Calculated properties

Task: estimate the r2SCAN result for zinc gallium aluminum sulfide (ZnGaAlS4) (space group I-4) (1 GPa).
Answer: unit-cell parameter a 5.267 angstrom, unit-cell edge length c 10.33 angstrom, calculated density 3.365 g/cc, mean nearest-neighbour distance 2.269 angstrom, minimum first-shell distance around S 2.254 angstrom and maximum first-shell S–neighbour separation r_max 2.331 angstrom

Q: What does r2SCAN give for PoSe3 (space group Im-3m) (ε_biax = +2.25% in the (001) plane) (remark: doubtful)?
A: The ΔE vs. the undeformed cell is 9.826 meV/atom.

Q: What does rev-vdW-DF2 give for MoTiSe2Te2 (space group P3m1) (ε_biax = +2.4% in the (0001) plane)?
A: The ΔE vs. the undeformed cell is 9.965 meV/atom and the ⟨σ∥⟩ (tension positive) is 3.026 GPa.

Q: What does HSE06 give for sodium copper tin chloride (Na2CuSnCl6) (space group R3) (2 GPa)?
A: The computed band gap is 0.00 eV.

Q: What does HSE06 give for ZrTeSe (space group P1) (ordering with P1 symmetry, 54% of pairs unlike)?
A: The computed band gap is 0.00 eV.

Task: estimate the HSE06 result for ZnSiPSb (space group Cc) (at the lattice parameters of ZnSiPAs).
Answer: average electron effective mass 0.32 mₑ

Task: estimate the r²SCAN+D3(BJ) result for gold chloride (AuCl3) (space group P2_1/c) (ε_biax = +2.25% in the (001) plane).
Answer: volume 26.4 Å3/atom
As measured, unstrained AuCl3 (P21/c) has a volume of 26.81 Å³/atom (diffraction).

Task: estimate the r2SCAN result for tantalum tungsten boride (Ta3WB3) (space group R3m) (at the lattice parameters of Ta3WC3).
Answer: near-Fermi-level density of states (DOS, window half-width ≈ 0.2 eV) 0.375 states/eV per atom

Q: What does vdW-DF2 give for hafnium molybdenum vanadium nitride (HfMo3V2N6) (space group P3m1)?
A: The computed band gap is 0.00 eV.

Task: estimate the optB88-vdW result for Co3PO7 (space group R3m) (remark: not the ground state).
Answer: spin polarization around the Fermi energy -2.23 % and maximum local spin moment 0.478 μB

Q: What does r²SCAN+D3(BJ) give for FeAuFBr3 (space group P1)?
A: The magnetic moment is 0.00 μ_B/atom.

Task: estimate the HSE06+D3 result for C2HgN2 (space group I-42d) (+4.5% shear strain between [110] and [001]).
Answer: computed band gap 6.26 eV

Q: What does PBEsol+D3 give for GaSrSiH (space group P3m1) (ε_biax = +2.4% in the (10-10) plane)?
A: The ΔE vs. the undeformed cell is 6.983 meV/atom and the ⟨σ∥⟩ (tension positive) is 2.480 GPa.

Task: estimate the HSE06 result for Ag3CuS2 (space group I41/a) (remark: doubtful).
Answer: hole effective mass mh* harmonically averaged over directions 0.683 mₑ

Q: What does PBEsol give for cesium manganese fluoride (CsMnF6) (space group R-3m)?
A: The volume is 17.2 Å3/atom.

Task: estimate the MACE-MPA-0 (machine-learned potential) result for BaAl4O7 (space group C2/c).
Answer: volume 14.3 Å3/atom